crystal, symmetry, case, functional, remark, result, lab value
Ga4CoTh, Cmcm, -, PBEsol, -, DOS within ~0.4 eV of E_F 0.418 states/eV per atom, -
Mg3PAs, Cmme, -, PET-OMAD-S (machine-learned potential), -, E_f -0.45 eV per atom, -
Al2PAs, Cm, "neutral P-on-As antisite, under -3.6% of biaxial strain in the (11-20) plane ({110} on the underlying cubic axes), 36-atom cell, from the pure elements", SCAN, doubtful: it includes the strain energy of another functional's geometry, formation energy -0.45 eV, -
W2MoCrN4, P3m1, "neutral Mo vacancy, 32-atom cell, from the pure elements", LAK, doubtful: it includes the strain energy of another functional's geometry, formation energy -1.95 eV, -
MoSeTe, C2/m, "sheet, 2 layers", HSE06@PBE, -, ionization energy 5.06 eV, -
Ruddlesden-Popper Ba2PbO4, I4/mmm, "F substituting for O (2-fold site), 25% F", r2SCAN, doubtful, total spin magnetic moment of the cell 0.167 Bohr magnetons; largest single-site spin moment (m_max) 0.044 Bohr magnetons, -
(110)-oriented Al2Ru surface, I4/mmm, 17.8 Å film, PBE, -, electron work function 4.38 eV, -
CdZnAl4O8, F-43m, -, PBE, -, length of lattice vector a 8.337 Å, -
InP3O9, Cc, -, PBE+D3, -, volume per atom 13.0 A^3/atom, volume 13.12 Å³/atom (diffraction)
MoHfGa2O8, Cm, -, SCAN, -, m_h* (harmonic average over directions) 3.888 m0, -
Cd4SeTe3, Cm, -, bond-order (force field), -, volume per atom 32.3 A^3/atom, -
CdMg5O6, C2/m, "neutral O vacancy defect (next to 6 Mg), 36-atom cell, from the pure elements", MACE-MPA-0 (machine-learned potential), -, formation energy 7.29 eV, -
Ni2AsSb, P-6m2, "neutral As vacancy, 32-atom cell", PBE, -, DOS within ~0.4 eV of E_F 0.583 states/eV per atom, -
AlSc2N3, Immm, -, PBE, -, volume per atom 10.6 A^3/atom, -
(010)-oriented In2O3 surface, Pbcn, 11.0 Å film, r2SCAN, -, electron affinity χ 5.84 eV, In2O3 (Ia-3): electron affinity 4.5 eV
MoSSe, P3m1, "sheet, 4 layers", PBE+D3(BJ), doubtful, electron work function 5.85 eV, -
(11-20)-oriented InScN2 surface, P3m1, 7.1 Å film, PBEsol, -, mean distance to the closest neighbouring atom 2.053 Å; vertical distance between the film's topmost and bottommost nuclei 5.447 Å; closest atom–atom distance 2.005 Å, -
mohite (SnCu2S3), -, -, PET-OMat-S (machine-learned potential), -, volume per atom 20.4 A^3/atom, volume 20.11 Å³/atom (diffraction)
Sc2ZnSe4, Fd-3m, -, PBEsol, -, volume per atom 23.1 A^3/atom, -
Al3Ni2Ti, P-3m1, -, PBE, -, length of lattice vector a 2.786 Å; cell length c 12.51 Å; calculated density 4.863 g cm⁻³; mean distance to the closest neighbouring atom 2.558 Å; closest atom–atom distance 2.512 Å, -
AlPO4, P21, "(001) surface, 9.0 Å film", PBE+D3(BJ), -, electron affinity χ 4.03 eV, -
(11-20)-oriented AlGaNAs surface, P3m1, 7.1 Å film, LDA, -, electron affinity χ 4.70 eV, -
TeSe5, P1, -, PBE, -, theoretical largest E_g near the Fermi energy 0.755 eV; theoretical E_LUMO − E_HOMO 0.755 eV, -
(010)-oriented HfSiO4 surface, Cmmm, 9.8 Å film, PBE0@PBE, -, theoretical E_g^dir 3.721 eV, -
Al3As2Sb, Cm, "neutral As-on-Al antisite (next to 2 As and 2 Sb), 30-atom cell", PBE, -, mean outward relaxation of the nearest neighbours around the defect 0.120 Å; maximum atomic displacement in the host lattice 0.184 Å, -
SnSi2CGe2, I-4m2, "(100) surface, 5.5 Å film", PBEsol, -, surface energy per unit area 0.70 J/m^2, -
MgSiO3, C2/m, "N replacing O (site 3 of 3), 1 in 18", PBEsol, doubtful, largest single-site spin moment (m_max) 0.532 Bohr magnetons, -
As4S2Se2BrCl3, Pm, -, PBE+D3(BJ), -, calculated density 4.212 g cm⁻³; mean distance to the closest neighbouring atom 2.490 Å; length of lattice vector a 7.878 Å; unit cell dimension b 3.676 Å; cell length c 9.641 Å; conventional unit-cell parameter β 91.58 deg, -
(010)-oriented MoTaV2C4 surface, C2/m, 6.0 Å film, vdW-DF-cx, -, electron work function 4.23 eV, -
Ga2SeS, P-3m1, "neutral Li interstitial defect, 48-atom cell, from the pure elements", PBE+D3(BJ), doubtful, formation energy -0.34 eV, -
Sc2PtCdZn2, Amm2, -, PBEsol, -, length of lattice vector a 8.707 Å; unit cell dimension b 5.335 Å; cell length c 8.936 Å; calculated density 8.451 g cm⁻³; mean distance to the closest neighbouring atom 2.683 Å; average nearest-neighbor distance around Pt (CN = 12) 2.867 Å, -
RuZrN2, R-3m, -, PBE, -, volume per atom 10.7 A^3/atom, -